Calculated properties

Formula, Symmetry, Case, Theory, Remark, Estimated Ce³⁺ Stokes shift [eV], Estimated FWHM of each of the two Ce³⁺ emission bands at 300 K [meV]
AlLaLiPN₄, I4̄, -, an estimate of Ce³⁺'s light (PBEsol ΔSCF and a learned potential's force constants), -, 0.20, 186
Sr₂Si₅N₈, Pmn2₁, -, an estimate of Ce³⁺'s light (PBEsol ΔSCF and a learned potential's force constants), -, 0.32, 231
BaSrC₂N₄, P4/nbm, site: Ba, an estimate of Ce³⁺'s light (PBEsol ΔSCF and a learned potential's force constants), -, 0.36, 242
AcNaCs₂H₆, Fm3̄m, -, an estimate of Ce³⁺'s light (PBEsol ΔSCF and a learned potential's force constants), in a strongly distorted host, 0.46, 386
Al₅Sc₄La₆BO₂₄, I4̄c2, -, an estimate of Ce³⁺'s light (r2SCAN+U ΔSCF and a learned potential's force constants), -, 0.44, 291
AlLaBr₆, P1̄, -, an estimate of Ce³⁺'s light (r2SCAN+U ΔSCF and a learned potential's force constants), -, 0.13, 137
LaBaKSiO₅, Ima2, -, an estimate of Ce³⁺'s light (r2SCAN+U ΔSCF and a learned potential's force constants), -, 0.55, 298
LuBa₂Si₂O₆F₃, P4/mmm, -, an estimate of Ce³⁺'s light (r2SCAN+U ΔSCF and a learned potential's force constants), -, 0.10, 133
CaSiN2, Pbca, -, an estimate of Ce³⁺'s light (PBEsol ΔSCF and a learned potential's force constants), -, 0.64, 318
CaSrBN₂Cl, Pnma, -, an estimate of Ce³⁺'s light (r2SCAN+U ΔSCF and a learned potential's force constants), -, 0.28, 213
KGd(CO3)2, C2/c, -, an estimate of Ce³⁺'s light (PBEsol ΔSCF and a learned potential's force constants), -, 0.27, 222
AlLaSr₂O₅, Ima2, site: Sr2, an estimate of Ce³⁺'s light (r2SCAN+U ΔSCF and a learned potential's force constants), -, 0.44, 271
γ-Y₂Si₂O₇, -, -, an estimate of Ce³⁺'s light (r2SCAN+U ΔSCF and a learned potential's force constants), -, 0.34, 239
Lu₂GdH₃O₃, Pnma, -, an estimate of Ce³⁺'s light (PBEsol ΔSCF and a learned potential's force constants), -, 0.32, 290
Lu₈Ca₃SrO₁₆, Pmc2₁, -, an estimate of Ce³⁺'s light (r2SCAN+U ΔSCF and a learned potential's force constants), -, 0.46, 266
AlLaCaSiN₄, P2₁, -, an estimate of Ce³⁺'s light (PBEsol ΔSCF and a learned potential's force constants), -, 0.22, 196
LiBaAl3N4, I41/a, -, an estimate of Ce³⁺'s light (r2SCAN+U ΔSCF and a learned potential's force constants), -, 0.11, 139
Mg₂CaLi₄Si₂N₆, C2/m, -, an estimate of Ce³⁺'s light (PBEsol ΔSCF and a learned potential's force constants), -, 0.30, 234
Al₄Gd₃Si₂O₄N₇, P4bm, -, an estimate of Ce³⁺'s light (PBEsol ΔSCF and a learned potential's force constants), -, 0.29, 233
Al₂GaBaLiN₄, P4₂/m, -, an estimate of Ce³⁺'s light (r2SCAN+U ΔSCF and a learned potential's force constants), -, 0.09, 130
LaSCl, P4/nmm, -, an estimate of Ce³⁺'s light (PBEsol ΔSCF and a learned potential's force constants), -, 0.13, 147
ThBaO₃, Pnma, site: Th, an estimate of Ce³⁺'s light (r2SCAN+U ΔSCF and a learned potential's force constants), -, 0.28, 224
Cs2BaCaH6, Fm-3m, -, an estimate of Ce³⁺'s light (r2SCAN+U ΔSCF and a learned potential's force constants), -, 0.31, 332
ScLu₂Ba₄HO₇I₂, I4mm, -, an estimate of Ce³⁺'s light (PBEsol ΔSCF and a learned potential's force constants), -, 0.27, 261
GdNaCs₂HF₅, Amm2, -, an estimate of Ce³⁺'s light (r2SCAN+U ΔSCF and a learned potential's force constants), -, 0.31, 309
K3GdI6, C2, -, an estimate of Ce³⁺'s light (PBEsol ΔSCF and a learned potential's force constants), -, 0.13, 139
SrCsBr₃, Pnma, -, an estimate of Ce³⁺'s light (PBEsol ΔSCF and a learned potential's force constants), -, 0.16, 154
Al₂BeLa₂O₇, P4̄2₁m, -, an estimate of Ce³⁺'s light (r2SCAN+U ΔSCF and a learned potential's force constants), -, 0.24, 206
Al₂CaO₄, P2₁/m, -, an estimate of Ce³⁺'s light (PBEsol ΔSCF and a learned potential's force constants), -, 0.17, 175
Nb₂Ba₄O₉, P6₃/m, -, an estimate of Ce³⁺'s light (r2SCAN+U ΔSCF and a learned potential's force constants), -, 0.46, 297
SrGe₄O₉, P321, -, an estimate of Ce³⁺'s light (r2SCAN+U ΔSCF and a learned potential's force constants), -, 0.22, 189
AcKO₂, R3̄m, -, an estimate of Ce³⁺'s light (PBEsol ΔSCF and a learned potential's force constants), -, 0.27, 215